* BaCaSn2O6 in P4mm: SCAN (remark: doubtful) hole mass (harmonic mean over directions) 1.545 m_e
* Ba2PCl in R-3m: DFT (PBEsol) lattice constant a 4.588 Å, lattice constant c 22.33 Å, density 4.174 g/cm³, mean distance to the nearest neighbour 3.189 Å, shortest distance from Cl to its first shell of neighbours 3.344 Å, longest distance from Cl to its first shell of neighbours 3.344 Å [experimental value: a = 4.631, c = 22.71 Å (diffraction), density = 4.01 g/cm³ (anti-α-NaFeO2 type)]
* Fe5Co2Pd3 in P4/mmm: rev-vdW-DF2 net moment 1.86 μB per atom
* InAlO3 in Pm-3m: DFT-LDA volume 9.6 Å³ per atom
* CuPt-ordered Ga2PAs in R3m: PW91 theoretical band gap 0.65 eV [experimental value: Ga2PAs (alloy, F-43m): band gap = 2.0 eV (300 K)]
* MnCoNi2 in Pmmm, uniaxial strain ∥ [100]: -1%: SevenNet-0 (machine-learned potential) volume 11.1 Å³ per atom
* MgGa2H8 in P-3m1: r2SCAN+rVV10 hole mass (harmonic mean over directions) 1.245 m_e
* beta-silicon nitride, P63/m before relaxation: DFT (PBEsol) lowest optical phonon at the zone centre (negative if imaginary) 173.9 cm⁻¹, mean electronic relative permittivity 4.317 [experimental value: electronic permittivity = 4]
* cubic strontium hafnate: rSCAN (remark: doubtful) hole mass (harmonic mean over directions) 1.244 m_e
* CuPt-ordered In2AsSb in R3m, +1.6% biaxial strain in the (11-20) plane: DFT-LDA energy relative to the unstrained cell 4.762 meV/atom, mean in-plane stress, positive in tension 1.526 GPa
* W2Se3Te in P3m1: optB88-vdW hole mass (harmonic mean over directions) 1.029 m_e
* ScAlAs2 in P3m1: DFT (PBE) (remark: doubtful) hole mass (harmonic mean over directions) 0.491 m_e
* W3MoS8 in P-6m2, (0001)-plane biaxial strain: +2.25%: PBE+D3(BJ) strain normal to the (0001) plane -0.720 %
* SiSn in Cm: DFT (PBEsol) mean distance from the Sn site to its 4 nearest neighbours 2.684 Å
* SnSiO4 in P21/c: DFT (PBEsol) mean electron mass 0.24 electron masses
* Ba2ScNbO6 in P4/mmm, +3% uniaxial strain along [110], other dimensions held: DFT (PBEsol) energy relative to the unstrained cell 10.39 meV/atom, uniaxial stress, positive in tension 8.235 GPa